Calculated properties

According to MS-PBEl, MnHg3Se4 (space group P-43m) (spins ferromagnetic) has a magnetization M of 0.62 μ_B/atom.

According to r²SCAN, ordered Zr0.5Ti0.5Ge0.5Si1.5 (space group C2) has a d_min(Ge–first shell) of 2.606 angstrom and a longest Ge bond length in the first coordination shell of 3.360 angstrom.

At the MACE-MPA-0 (machine-learned potential) level, VCr7 (space group I4/mmm) (at 6 GPa) shows a bulk modulus of 242 GPa.

According to r²SCAN, Ca2Fe2Cu (space group Immm) (remark: not the ground state) has a volume of 20.7 Å³/atom.

At the PBEsol level, Sc3Pd2Cu (space group P-3m1) shows a calculated bandgap energy of 0.00 eV.

At the MACE-MPA-0 (machine-learned potential) level, Ir5Pt3 (space group I-4m2) (remark: without LO-TO splitting) shows a maximum zone-center phonon frequency (no LO-TO splitting) of 169 1/cm.

At the revTPSS level, La2Sn2O7 (space group Fd-3m) (-3% uniaxial strain along [001], other dimensions held) shows a m_h* (harmonic average over directions) of 0.970 mₑ, a total energy per atom referenced to zero strain of 11.47 meV/atom and a longitudinal stress in uniaxial tension (+) or compression (−) of -8.401 GPa.

At the PBEsol level, Na2SiMoN4 (space group I-4) (on the lattice of Na2GeMoN4) (remark: doubtful) shows a m_h* (harmonic average over directions) of 1.789 mₑ.

According to vdW-DF-cx, Tl2SnF2Cl4 (space group C2/m) has a m_h* (harmonic average over directions) of 0.765 mₑ.

According to EAM (force field), Fe5Co3NiPd (space group Cm) (uniaxial strain ∥ [010]: +0.75%) has a volume of 11.8 Å³/atom.

At the TASK level, C4H5BrN2O (space group P-1) (under 3 GPa) (remark: doubtful) shows an electron effective mass of 2.29 mₑ.

Experiment gives unstrained V2O3 (R-3c) a volume of 9.91 Å³/atom (diffraction). According to PBEsol, karelianite (V2O3) (uniaxial strain ∥ [11-20]: +1%) (remark: doubtful) has a volume of 9.4 Å³/atom.

According to r²SCAN, TiCuB (space group R-3m) has a volume of 11.6 Å³/atom.

At the PBEsol level, Rb2Pt3S4 (space group Fmmm) ((001) plane strained biaxially by -1%) shows a total (electronic + ionic) dielectric constant of 10.3.

At the optB88-vdW level, MgZrPd (space group P-62m) shows a mean density of states in a window of roughly ±0.2 eV centred on E_F of 0.876 states/eV per atom.

Experiment gives unstrained Cu2GeSe3 (diamond type) a band gap of 0.8 eV. According to N12-SX, Cu2GeSe3 (space group Cmc2_1) ((010) plane strained biaxially by -1.5%) has a calculated bandgap energy of 0.95 eV.

At the PBEsol level, CuPS3 (space group P4_2/mnm) shows a volume of 20.4 Å³/atom.

At the GFN1-xTB (tight binding) level, Ir8Ge (space group I4/mmm) ((110) plane strained biaxially by +2%) shows a total energy per atom referenced to zero strain of 6.462 meV/atom and an average of the two in-plane principal stresses (tension taken as positive) of 3.535 GPa.

According to MACE-MPA-0 (machine-learned potential), ScSn2TaO6 (space group P4/mmm) has a volume of 13.8 Å³/atom.

According to HSE06+D3(BJ), CBr3F (space group Pnma) (remark: doubtful) has an electron effective mass of 1.38 mₑ.

According to vdW-DF-cx, InGaSSe (space group P63mc) (remark: doubtful: it includes the strain energy of another functional's geometry) has an enthalpy of formation of -0.58 eV per atom.

According to PBEsol, Pt4CoCu3O8 (space group R-3m) (remark: doubtful) has a magnetization M of 0.06 μ_B/atom.

At the PBEsol level, Fe2S3N (space group C2/m) (C2/m ordered phase, 50% dissimilar pairs) shows an enthalpy of formation of -0.37 eV per atom.

At the HSE06+D3(BJ) level, TeO2Cl2 (space group Fdd2) shows a calculated smallest direct gap of 3.690 eV.